Simulation summary

Experiment gives BaPbO3 (C2/m) a volume of 15.47 Å³/atom (diffraction).
Q: What does r2SCAN+rVV10 give for tetragonal BaPbO3 [I4/mcm]?
A: The volume is 16 Å³ per atom.

Q: What does DFT (PBE) give for a film with its surfaces parallel to the (11-20) planes of intermetallic CoAg (≈8-Å-thick layer, film plane {110} in the underlying cubic frame, outermost Ag exchanged for Pd)?
A: The density of states within about 0.2 eV of the Fermi level is 1.173 states/eV per atom, the spin polarisation near the Fermi level is -76.78 % and the largest spin moment on one atom is 1.956 μB.

Q: What does DFT (PBEsol) give for chalcopyrite copper indium telluride(110) (4.4-Å-thick slab)?
A: The electron affinity is 3.9 eV.

Q: What does PET-OMat-S (machine-learned potential) give for a Bi atom occupying a Se lattice site in MoNbS2Se2 [P-6m2, No. 187] (on 1 of 8 sublattice sites) (remark: doubtful: it includes the strain energy of another functional's geometry)?
A: The substitution energy is 1.4 eV.